According to GGA-PBEsol, MnFe2Pd4Ni5 (P4/mmm, #123) has a density of states within about 0.4 eV of the Fermi level of 0.896 states/eV per atom, a spin polarisation near the Fermi level of -37.87 % and a largest spin moment on one atom of 3.288 μB. According to GGA-PBEsol, the point defect Co_Ti in hexagonal close-packed Ti (sublattice concentration 1/36) has a substitution energy of 0.3 eV. According to GGA-PBEsol, AuCu2 (110) (I4/mmm, #139) (slab thickness = 6.5 Å) has a surface energy of 1.3 J/m2. At the GGA-PBEsol level, the point defect Sb_S (next to 1 Cr and 2 In) in a sheet of InCrS3 (sublattice concentration 1/12) (remark: doubtful) shows a work function of 5.5 eV. According to r2SCAN+rVV10, Pt7Pd2 (P-31m) has a volume of 15 Å³/atom. As measured, undoped NiPSe3 (C2/m) has an optical gap of 1.2 eV. At the HSE level, the point defect Ge_P in NiPSe3 (C2/m, #12) (sublattice concentration 1/6) (remark: not the ground state) shows a theoretical widest gap near the Fermi level of 1.262 eV, a theoretical gap between filled and empty levels of 0.000 eV, a net spin moment of the cell of 11 μB and a largest spin moment on one atom of 1.429 μB. As measured, bulk ZrTiO4 (alloy, Pbcn) has a band gap of 3.65 eV (diffuse reflectance at room temperature). At the HSE level, ZrTiO4 (100) (P-42_1m, #113) (slab thickness = 9.4 Å) shows a theoretical smallest direct gap of 4.603 eV. At the optB86b-vdW level, the point defect P_O (5-fold site) in orthorhombic Cd2SnO4 (sublattice concentration 1/16) (remark: doubtful) shows a net spin moment of the cell of 0.499 μB and a largest spin moment on one atom of 0.110 μB. According to GGA-PBEsol, BaAg3Sn (100) (I4mm, #107) (slab thickness = 5.0 Å) has a surface energy of 0.7 J/m2. At the SevenNet-0 (machine-learned potential) level, ZrMnRh2 (Fm-3m, #225) shows a volume of 16 Å³/atom. According to GGA-PBEsol, a neutral B vacancy (site 2 of 2) in LaFe3B4O12 (R32) (40-atom cell, from the pure elements) (remark: not the ground state) has a formation energy of 6.2 eV. In the lab, SiC (3C, F-43m) shows a Debye temperature of 1200 K. In the lab, SiC (4H, P63mc) shows a Poisson's ratio of 0.14 (single crystal, 298 K). In the lab, SiC (phase not stated) shows a longitudinal speed of sound of 12.5 km/s (macroscopically isotropic) and a transverse speed of sound of 7700 m/s (ceramic, hot-pressed). According to GGA-PBEsol, 2H-SiC (P63mc) has an elastic constant C44 of 148.7 GPa, a Poisson's ratio (Hill average) of 0.178, a longitudinal speed of sound in a polycrystal of 12.08 km/s, a transverse speed of sound in a polycrystal of 7.560 km/s and an elastic Debye temperature of 1136 K. According to r2SCAN+rVV10, Sr2PdIn2Sn4 (I4/mmm) has a density of states within about 0.4 eV of the Fermi level of 0.460 states/eV per atom. At the r2SCAN+rVV10 level, the point defect Ge_Al (site 1 of 2) in MgZr12Al3 (P4/mmm, #123) (sublattice concentration 1/6) shows a density of states within about 0.4 eV of the Fermi level of 0.861 states/eV per atom. According to GGA-PBEsol, the point defect As_P (7-fold site) in Na6WP4 (P6_3mc, #186) (sublattice concentration 1/16) has a theoretical widest gap near the Fermi level of 1.223 eV and a theoretical gap between filled and empty levels of 1.223 eV. At the rMS-RPBEl level, the neutral point defect V_Al (next to 9 Al and 5 Co) in Co2Al3 (I4/mmm, #139) (25 atoms per supercell) shows a density of states within about 0.4 eV of the Fermi level of 0.355 states/eV per atom, a spin polarisation near the Fermi level of 41.24 %, a net spin moment of the cell of 3.773 μB and a largest spin moment on one atom of 0.591 μB.